DFT-r2SCAN run on PtNiGeSi (100) surface (space group P21), film thickness 4.9 Å (remark: doubtful: it includes the strain energy of another functional's geometry) finished: surface energy γ = 0.67 J/m2
DFT-PBE run on LiNbO3-type MgSiO3 (remark: without LO-TO splitting) finished: highest-frequency Γ mode without LO–TO splitting = 807 1/cm [experiment: MgSiO3 (R-3): highest zone-centre phonon 802 cm⁻¹ (powder, 293 K, Raman spectroscopy)]
GLLB-SC run on CaV2O6 (space group C2/m) finished: computed electronic band gap = 4.40 eV
PBE0@PBE run on BaSeS3 (space group P21/m), (001) surface, 13.6 Å film finished: conduction band minimum below the vacuum level = 3.19 eV
PBE0@PBE run on Ge2N2O (space group Cmc21), (010) surface, 5.8 Å film finished: ionization potential (IP) = 7.64 eV
DFT-PBEsol run on ordered W0.5Mo0.5 (space group Cmme), neutral Mo vacancy defect, in-plane biaxial strain of -1.6%, (001) orientation (pseudocubic {110}), 36-atom simulation cell finished: N(E) within ~0.4 eV of EF = 0.551 states/eV per atom
PET-OMat-S (machine-learned potential) run on ordered In0.75Ga0.25Sb (space group P-43m) finished: bulk modulus B0 = 37 GPa
PBE+D3(BJ) run on 3R-MoS2, atomically thin sheet, thickness of 4 layers (remark: doubtful) finished: ionization potential (IP) = 5.05 eV [experiment: MoS2 (2H monolayer, P63/mmc): ionisation energy 6.02 eV (monolayer, UPS)]
HSE06@PBE run on ordered In0.25Al0.75As (010) surface (space group Cm), film thickness 10.2 Å finished: conduction band minimum below the vacuum level = 3.65 eV
PET-MAD-S 1.6 (machine-learned potential) run on ordered MgAl0.75In0.25 (space group R-3m) finished: θD from elastic constants = 369.1 K
DFT (LDA) run on ZrSn2S6 (space group C2/m) finished: computed electronic band gap = 0.50 eV
DFT (LDA) run on NaInS2 (space group R-3m) (remark: doubtful) finished: average electron effective mass = 0.39 m₀
PBE+D3(BJ) run on CuSnO2 (space group P4mm), sheet, 1 layer finished: mean NN distance = 2.024 Å, out-of-plane distance between the outermost atoms = 1.560 Å, unit cell dimension a = 3.825 Å
DFT-PBE run on Pd5PtGa2 (space group I4/mmm) (remark: doubtful: the cell and its end members may not have kept one structure) finished: ΔH_mix relative to Pt3Ga (Pm-3m) and Pd3Ga (Pm-3m) = -2.798 meV atom⁻¹
DFT-PBE run on Hf2ZrSe4STe, sheet finished: ionization potential (IP) = 5.08 eV
DFT-PBEsol run on InHClF (space group Pmmm) finished: ΔH_mix relative to InHF2 (P4/mmm) and InHCl2 (P4/mmm) = 0.967 meV atom⁻¹